Computed values

Ga3AlN4 (I-42m)
functional: PET-MAD-S 1.6 (machine-learned potential)
κl,avg (300 K): 117.0 W/(m·K)
lattice thermal conductivity κ⊥ (normal to c) at 300 K: 118.1 W/(m·K)
lattice thermal conductivity parallel to c (300 K): 114.9 W/(m·K)
average κL at 300 K (isotopically pure): 128.2 W/(m·K)

1T-HfS2
functional: rev-vdW-DF2
κl,avg (300 K): 12.41 W/(m·K)
lattice thermal conductivity κ⊥ (normal to c) at 300 K: 17.00 W/(m·K)
average κL at 300 K (isotopically pure): 12.50 W/(m·K)

MgCdS2 (R3m, #160)
functional: PET-OMat-S+D3(BJ) (machine-learned potential)
κl,avg (300 K): 10.93 W/(m·K)
lattice thermal conductivity κ⊥ (normal to c) at 300 K: 12.27 W/(m·K)
lattice thermal conductivity parallel to c (300 K): 8.256 W/(m·K)
average κL at 300 K (isotopically pure): 11.30 W/(m·K)

half-Heusler YNiSb
functional: r2SCAN
κl,avg (300 K): 9.084 W/(m·K)
average κL at 300 K (isotopically pure): 9.322 W/(m·K)
experiment: thermal conductivity 2.3 W/(m K) (300 K, lattice part)

NaBeAs (P4/nmm, #129)
functional: r2SCAN
κl,avg (300 K): 8.683 W/(m·K)
lattice thermal conductivity κ⊥ (normal to c) at 300 K: 11.24 W/(m·K)
average κL at 300 K (isotopically pure): 8.683 W/(m·K)

AlSiCN (P3m1, #156)
functional: PET-OMAD-S+D3(BJ) (machine-learned potential)
κl,avg (300 K): 303.3 W/(m·K)
lattice thermal conductivity κ⊥ (normal to c) at 300 K: 334.1 W/(m·K)
lattice thermal conductivity parallel to c (300 K): 241.6 W/(m·K)
average κL at 300 K (isotopically pure): 313.7 W/(m·K)

MgZnTe2 (P-4m2, #115)
functional: PBEsol
κl,avg (300 K): 10.32 W/(m·K)
lattice thermal conductivity κ⊥ (normal to c) at 300 K: 11.09 W/(m·K)
lattice thermal conductivity parallel to c (300 K): 8.799 W/(m·K)
average κL at 300 K (isotopically pure): 10.68 W/(m·K)

MgZnO2 (P4/nmm, #129), -1.5% [100] uniaxial strain
functional: PET-OMAD-S (machine-learned potential)
κl,avg (300 K): 10.46 W/(m·K)
lattice thermal conductivity κ⊥ (normal to c) at 300 K: 11.28 W/(m·K)
lattice thermal conductivity parallel to c (300 K): 8.811 W/(m·K)
average κL at 300 K (isotopically pure): 10.69 W/(m·K)

Ta2O5 (Cmmm, #65)
functional: PBEsol
κl,avg (300 K): 12.70 W/(m·K)
average κL at 300 K (isotopically pure): 12.71 W/(m·K)
experiment: Ta2O5 (phase not stated): thermal conductivity 0.2 W/(m K) (thin film coating, photothermal displacement)

hexagonal LiO (P63/mmc), -0.8% biaxial strain in the (0001) plane
functional: r2SCAN
remark: doubtful
κl,avg (300 K): 8.303 W/(m·K)
lattice thermal conductivity parallel to c (300 K): 6.419 W/(m·K)
average κL at 300 K (isotopically pure): 8.419 W/(m·K)

wurtzite ZnS (P63mc)
functional: PBEsol
κl,avg (300 K): 40.41 W/(m·K)
lattice thermal conductivity parallel to c (300 K): 41.03 W/(m·K)
average κL at 300 K (isotopically pure): 45.83 W/(m·K)
experiment: ZnS (F-43m): thermal conductivity 18.6 W/(m K) (polycrystal, 99.99% dense, 300 K, steady-state longitudinal heat flow); ZnS (cubic, F-43m): thermal conductivity 0.27 W/(cm K) (300 K)

Al5P3As2 (Imm2, #44), P = 2 GPa
functional: PET-OMAD-S (machine-learned potential)
κl,avg (300 K): 33.91 W/(m·K)
average κL at 300 K (isotopically pure): 33.91 W/(m·K)

B2NP (P-4m2), +0.8% biaxial strain in the (001) plane
functional: PET-OMat-S (machine-learned potential)
κl,avg (300 K): 73.30 W/(m·K)
lattice thermal conductivity κ⊥ (normal to c) at 300 K: 76.27 W/(m·K)
lattice thermal conductivity parallel to c (300 K): 67.36 W/(m·K)
average κL at 300 K (isotopically pure): 76.76 W/(m·K)

B20 RuGe (P213), +0.75% biaxial strain in the (111) plane
functional: PET-OMat-S (machine-learned potential)
κl,avg (300 K): 4.532 W/(m·K)
lattice thermal conductivity κ⊥ (normal to c) at 300 K: 4.517 W/(m·K)
lattice thermal conductivity parallel to c (300 K): 4.561 W/(m·K)
average κL at 300 K (isotopically pure): 4.619 W/(m·K)

CdHg3Zn4Te8 (P3m1)
functional: PBEsol
remark: doubtful
κl,avg (300 K): 1.610 W/(m·K)
lattice thermal conductivity κ⊥ (normal to c) at 300 K: 1.868 W/(m·K)
lattice thermal conductivity parallel to c (300 K): 1.095 W/(m·K)
average κL at 300 K (isotopically pure): 1.629 W/(m·K)

zircon-type LuPO4 (I41/amd)
functional: PET-OMAD-S (machine-learned potential)
κl,avg (300 K): 5.338 W/(m·K)
lattice thermal conductivity κ⊥ (normal to c) at 300 K: 4.221 W/(m·K)
lattice thermal conductivity parallel to c (300 K): 7.572 W/(m·K)
average κL at 300 K (isotopically pure): 5.350 W/(m·K)
experiment: thermal conductivity 11.97 W/(m K) (polycrystal, 98% dense, 293 K, from thermal diffusivity and specific heat)

gahnite (ZnAl2O4), biaxially strained by -1.5% in the (001) plane
functional: r2SCAN
κl,avg (300 K): 31.53 W/(m·K)
lattice thermal conductivity κ⊥ (normal to c) at 300 K: 31.62 W/(m·K)
lattice thermal conductivity parallel to c (300 K): 31.35 W/(m·K)
average κL at 300 K (isotopically pure): 32.49 W/(m·K)
experiment: unstrained ZnAl2O4 (Fd-3m): thermal conductivity 27.3 W/(m K) (ceramic, 97.0% dense, xenon flash)

zinc blende CdTe (F-43m, #216)
functional: r2SCAN
κl,avg (300 K): 6.500 W/(m·K)
average κL at 300 K (isotopically pure): 6.640 W/(m·K)
experiment: thermal conductivity 5.85 W/(m K) (sphalerite, 300 K)

HgZn4SSe4 (R3m, #160)
functional: r2SCAN
remark: doubtful
κl,avg (300 K): 1.874 W/(m·K)
lattice thermal conductivity κ⊥ (normal to c) at 300 K: 2.506 W/(m·K)
average κL at 300 K (isotopically pure): 1.931 W/(m·K)

CuPt-type Ga2SbAs, SL with (m, n) = (1, 1)
functional: PBEsol
κl,avg (300 K): 19.93 W/(m·K)
lattice thermal conductivity κ⊥ (normal to c) at 300 K: 20.92 W/(m·K)
lattice thermal conductivity parallel to c (300 K): 17.95 W/(m·K)
average κL at 300 K (isotopically pure): 20.32 W/(m·K)

AlGaSb2 (R3m, #160), SL with (m, n) = (1, 1)
functional: r2SCAN
κl,avg (300 K): 39.89 W/(m·K)
lattice thermal conductivity κ⊥ (normal to c) at 300 K: 40.20 W/(m·K)
lattice thermal conductivity parallel to c (300 K): 39.28 W/(m·K)
average κL at 300 K (isotopically pure): 40.77 W/(m·K)

Cd2HgZnS4 (R3m)
functional: r2SCAN
remark: doubtful
κl,avg (300 K): 2.047 W/(m·K)
lattice thermal conductivity parallel to c (300 K): 1.094 W/(m·K)
average κL at 300 K (isotopically pure): 2.086 W/(m·K)

β-GaS (P63/mmc, #194), +0.75% [0001] uniaxial strain
functional: r²SCAN+D3(BJ)
κl,avg (300 K): 27.08 W/(m·K)
lattice thermal conductivity κ⊥ (normal to c) at 300 K: 39.85 W/(m·K)
lattice thermal conductivity parallel to c (300 K): 1.550 W/(m·K)
average κL at 300 K (isotopically pure): 29.27 W/(m·K)
experiment: unstrained GaS (P63/mmc): thermal conductivity 10 W/(m K) (single crystal, in the basal plane, 295 K, steady-state heat flow)

zinc blende CdSe
functional: PET-OMat-S (machine-learned potential)
κl,avg (300 K): 10.20 W/(m·K)
average κL at 300 K (isotopically pure): 10.50 W/(m·K)
experiment: CdSe (wurtzite, P63mc): thermal conductivity 6.2 W/(m K) (single crystal)

KInTe2 (I4/mcm)
functional: PET-OMat-S (machine-learned potential)
κl,avg (300 K): 0.945 W/(m·K)
lattice thermal conductivity κ⊥ (normal to c) at 300 K: 0.462 W/(m·K)
lattice thermal conductivity parallel to c (300 K): 1.911 W/(m·K)
average κL at 300 K (isotopically pure): 0.952 W/(m·K)

GaAl2As3 (P3m1), -1% biaxial strain in the (10-10) plane
functional: PET-MAD-S 1.6 (machine-learned potential)
κl,avg (300 K): 45.46 W/(m·K)
lattice thermal conductivity κ⊥ (normal to c) at 300 K: 49.75 W/(m·K)
lattice thermal conductivity parallel to c (300 K): 36.86 W/(m·K)
average κL at 300 K (isotopically pure): 46.02 W/(m·K)

CuAu-ordered CuAlS2, P = 9 GPa
functional: r2SCAN
κl,avg (300 K): 12.64 W/(m·K)
lattice thermal conductivity κ⊥ (normal to c) at 300 K: 13.79 W/(m·K)
average κL at 300 K (isotopically pure): 12.78 W/(m·K)

MgZn2S3 (P3m1, #156), P = 1 GPa
functional: PET-OMAD-S (machine-learned potential)
κl,avg (300 K): 17.48 W/(m·K)
lattice thermal conductivity κ⊥ (normal to c) at 300 K: 19.22 W/(m·K)
lattice thermal conductivity parallel to c (300 K): 14.00 W/(m·K)
average κL at 300 K (isotopically pure): 18.28 W/(m·K)

In3AlAs4 (Pmm2, #25)
functional: PET-OMat-S (machine-learned potential)
κl,avg (300 K): 13.23 W/(m·K)
average κL at 300 K (isotopically pure): 13.24 W/(m·K)

Mg7ZnO8 (Pmmm, #47)
functional: r2SCAN
κl,avg (300 K): 23.06 W/(m·K)
average κL at 300 K (isotopically pure): 24.23 W/(m·K)

MgHgTe2 (P-4m2, #115)
functional: PBEsol
remark: doubtful: two programs disagree under PBEsol
κl,avg (300 K): 1.592 W/(m·K)
average κL at 300 K (isotopically pure): 1.605 W/(m·K)

Al3PSb2 (I-4m2, #119), biaxially strained by -1% in the (110) plane
functional: PET-OMAD-S+D3(BJ) (machine-learned potential)
κl,avg (300 K): 20.06 W/(m·K)
lattice thermal conductivity κ⊥ (normal to c) at 300 K: 22.75 W/(m·K)
average κL at 300 K (isotopically pure): 20.29 W/(m·K)